Calculations on FeInO2Cl2 in #25 with r2SCAN+U+rVV10 yield a calculated E_g^dir of 2.60 eV. With r2SCAN meta-GGA, we obtain for Gd2GeO5 in P21/c a calculated E_g^dir of 4.52 eV. Calculations on TlScP2S7 in #5 with r2SCAN+rVV10 yield a calculated E_g^dir of 2.26 eV and a calculated E_g (with SOC) of 2.16 eV. With r2SCAN meta-GGA, we obtain for TiO2(B) in C2/m a calculated E_g^dir of 3.39 eV. Measurements on TiO2 (anatase, I41/amd) find a smallest direct gap of 3.5 eV. Calculations on Fe2InO4 (iron indium oxide) in #13 with r2SCAN meta-GGA yield a calculated E_g^dir of 0.47 eV. With r2SCAN meta-GGA, we obtain for AgHg2GaS4 (silver mercury gallium sulfide) in #121 a calculated E_g^dir of 0.53 eV and a calculated E_g (with SOC) of 0.52 eV. Calculations on C16H17CuNO4S in #2 with r2SCAN+rVV10 yield a calculated E_g^dir of 1.46 eV. Calculations on HfTeSe in #12 with r2SCAN+rVV10 yield a calculated E_g^dir of 0.31 eV and a calculated E_g (with SOC) of 0.00 eV. Calculations on EuO(NO3) in #39 with r2SCAN+rVV10 yield a calculated E_g^dir of 0.13 eV. Calculations on BeCdSi2As4 in #82 with r2SCAN meta-GGA yield a calculated E_g^dir of 1.54 eV. With r2SCAN meta-GGA, we obtain for wollastonite (CaSiO3) in #2 a calculated E_g^dir of 5.73 eV. With r2SCAN meta-GGA, we obtain for AuAsO4 in C2/c a calculated E_g^dir of 2.44 eV and a calculated E_g (with SOC) of 2.39 eV. With r2SCAN+U+rVV10, we obtain for Mn(CO3)2 in #148 a calculated E_g^dir of 2.18 eV. Calculations on ordered Ga0.25Al0.75N in #215 with r2SCAN meta-GGA yield a calculated E_g^dir of 4.00 eV. In the lab, Ga0.25Al0.75N (alloy, wurtzite, P63mc) shows a band gap of 5.25 eV (film, 300 K, deep-UV photoluminescence). Calculations on Cd2GeSiP4 in #82 with r2SCAN meta-GGA yield a calculated E_g^dir of 1.69 eV. With r2SCAN+rVV10, we obtain for NaCrP2Se6 in #5 a calculated E_g^dir of 1.33 eV. With r2SCAN+rVV10, we obtain for Sb2Te2S in R-3m a calculated E_g^dir of 0.28 eV and a calculated E_g (with SOC) of 0.00 eV. Calculations on Co2V2O5(SeO3)2 in P21/m with r2SCAN+U yield a calculated E_g^dir of 2.00 eV. Calculations on BeP2 (beryllium phosphide) in #15 with r2SCAN meta-GGA yield a calculated E_g^dir of 1.16 eV. Calculations on post-perovskite MgGeO3 in #63 with r2SCAN meta-GGA yield a calculated E_g^dir of 3.69 eV. As measured, MgGeO3 (Pbca) has an optical gap of 5.68 eV (polycrystal, 295 K, diffuse reflectance). With r2SCAN+rVV10, we obtain for cadmoselite (CdSe) a calculated E_g^dir of 1.09 eV. As measured, it has a band gap of 1.73 eV (wurtzite, at Γ). Calculations on InSb2Se4Br in #12 with r2SCAN+rVV10 yield a calculated E_g^dir of 1.36 eV and a calculated E_g (with SOC) of 1.21 eV. Experiment gives InSb2Se4Br (C2/m) a band gap of 1.35 eV (UV-vis diffuse reflectance). With r2SCAN+rVV10, we obtain for YInI4 in C2/m a calculated E_g^dir of 1.60 eV and a calculated E_g (with SOC) of 1.33 eV. With r2SCAN meta-GGA, we obtain for Ge2ON2 in #36 a calculated E_g^dir of 3.52 eV.